ordered SnS0.5Se1.5, 2D form
functional: HSE06
remark: doubtful: the cells may differ in a second way, such as a distortion that only some of them made, so their differences needn't come from the stated change
calculated energy gap: 1.53 eV

PtV3 in Pm-3n, at the lattice parameters of V3Co
functional: PBEsol
calculated energy gap: 0.00 eV
expt.: unstrained PtV3 (Pm-3n): band gap = 0 eV (a metal, no gap)

HfO2 in P42/nmc
functional: HSE06
calculated energy gap: 6.23 eV
expt.: HfO2 (monoclinic, P21/c): band gap = 5.7 eV

AlRu in P-6m2, at the lattice parameters of RuIr
functional: PBEsol
calculated energy gap: 0.00 eV
expt.: unstrained AlRu (Pm-3m): band gap = 0 eV (metallic, no gap)